First-principles data

Compound; Space group; System; Functional; Remark; Result; lab value
RuCo11; Pmm2; -3% biaxial strain in the (001) plane, other dimensions held; GGA-PBE; -; "nearest-neighbor distance averaged over all atoms 2.412 Å; minimum first-shell distance around Co 2.392 Å; maximum distance from Co to its first-shell neighbors 2.535 Å"; -
trigonal ordered Ga0.5Al0.5N; P3m1, #156; -; GW (G₀W₀@PBE); -; calculated electronic band gap 4.31 eV; -
hexagonal BAs; P63mc, #186; using the BP cell parameters; GGA-PBEsol; -; "nearest-neighbor distance averaged over all atoms 1.954 Å; average distance from the As site to its 4 nearest neighbors 1.958 Å"; -
monoclinic ordered Ge0.3125Si0.6875; Pm, #6; (010) biaxial strain, ε = +1%; Tersoff (force field); -; mean atomic volume 21.1 Å^3/atom; -
monoclinic Ru2CoNiSi8; C2/m, #12; (001) biaxial strain, ε = -1%; LDA; -; DOS within ~0.4 eV of E_F 0.245 states/eV per atom; -
rhombohedral MnS2; R-3m, #166; using the TaS2 cell parameters; rev-vdW-DF2; -; "nearest-neighbor distance averaged over all atoms 2.339 Å; average distance from the Mn site to its 6 nearest neighbors 2.339 Å"; -
orthorhombic ordered W0.25Mo0.75Te2; Pmm2, #25; (010) biaxial strain, ε = -1.6%; rev-vdW-DF2; -; mean atomic volume 24.8 Å^3/atom; -
galena (PbS); -; -; GGA-PBEsol; -; "density 7.713 g cm⁻³; nearest-neighbor distance averaged over all atoms 2.953 Å; unit-cell edge length a 5.906 Å; average distance from the S site to its 6 nearest neighbors 2.953 Å"; density 7.5 g/cm³ (cubic), a = 5.93 Å (powder X-ray diffraction)
orthorhombic HfSnO4; Cmmm, #65; -; SCAN; -; E_f -2.88 eV/atom; -
Sb; Pm-3m; started as P21/m; GGA-PBE; doubtful; DOS within ~0.4 eV of E_F 0.553 states/eV per atom; -
orthorhombic RbAuSe; Cmcm, #63; -; HSE06@PBE; -; calculated electronic band gap 2.61 eV; -
MoO2Se; P4/mmm; -; GGA-PBE; -; mean atomic volume 18.3 Å^3/atom; -
WMoNi2; Pmm2; -0.8% biaxial strain in the (100) plane; GGA-PBEsol; -; "DOS within ~0.2 eV of E_F 0.850 states/eV per atom; energy relative to the unstrained structure 2.559 meV per atom; mean biaxial stress (tension positive) -3.873 GPa"; -
orthorhombic TiMoSi4; Amm2, #38; uniaxially strained by +0.8% along [100]; PET-OMAD-S (machine-learned potential); -; mean atomic volume 13.8 Å^3/atom; -
wurtzite AlAs; P63mc; +3% biaxial strain in the (0001) plane; GW (G₀W₀@PBE); -; calculated minimum direct band gap 1.833 eV; unstrained AlAs (zincblende, F-43m): smallest direct gap 3.0 eV
C15 ZrFe2; -; -; r²SCAN; -; "DOS within ~0.2 eV of E_F 0.578 states/eV per atom; spin polarization ratio near the Fermi energy 4.90 %; highest spin moment of any atom 2.440 μB"; ordered moment 2.11 μB (for Fe, leaving out a diffuse negative magnetisation, at 4.2 K, by polarised neutron diffraction, on a single crystal)
Al4TeSeS2; -; sheet; GGA-PBE; without LO-TO splitting; maximum zone-center phonon frequency (no LO-TO splitting) 456 1/cm; -
Ge2Bi2Te5; R3m; +2.25% biaxial strain in the (0001) plane, other dimensions held; PBE0; doubtful: the step to a band edge, which was taken from another method's bands, may not hold here; calculated electronic band gap 0.75 eV; -
orthorhombic As2FeAlO6; Pmm2, #25; -; vdW-DF-C09; -; net magnetization 0.50 μ_B/atom; -
monoclinic Nb3CoNi4Si4; Pm, #6; -; GGA-PBE; -; calculated electronic band gap 0.00 eV; -
trigonal SnGe3Si8; P3m1, #156; uniaxially strained by -1% along [0001]; GGA-PBE; -; "unit-cell edge length a 3.985 Å; unit-cell parameter c 19.35 Å; density 3.501 g cm⁻³; nearest-neighbor distance averaged over all atoms 2.401 Å; minimum first-shell distance around Sn 2.515 Å; maximum distance from Sn to its first-shell neighbors 2.593 Å"; -
orthorhombic ordered SnTe0.5Se0.5; Pmc21, #26; -; HSE; -; calculated electronic band gap 0.83 eV; -
orthorhombic Sr3ZrTi2O9; Cmmm, #65; (001) biaxial strain, ε = -0.75%; MACE-MPA-0+D3(BJ) (machine-learned potential); -; "energy relative to the unstrained structure 1.715 meV per atom; mean biaxial stress (tension positive) -2.899 GPa"; -
orthorhombic Fe2RuPd2Ni3; Pmm2, #25; (010) in-plane biaxial strain of +1.5%, no out-of-plane cell relaxation; PW91; -; net magnetization 1.24 μ_B/atom; -